Simulation summary

We ran PBEsol on Al2S3 (Imm2, #44) and found that its atomic volume is 21.3 Å3/atom. We ran PET-OMAD-S (machine-learned potential) on Si2GeSn (R3m) (at 2 GPa) and found that its atomic volume is 23.2 Å3/atom. When AlPS4 (I-4, #82) is calculated with PET-OMAD-S (machine-learned potential), the atomic volume is 22.0 Å3/atom. In the lab, AlPS4 (P222) shows a volume of 23.99 Å³/atom (diffraction). We ran SCAN on LaBiO2I2 (P4mm, #99) and found that its atomic volume is 26.2 Å3/atom.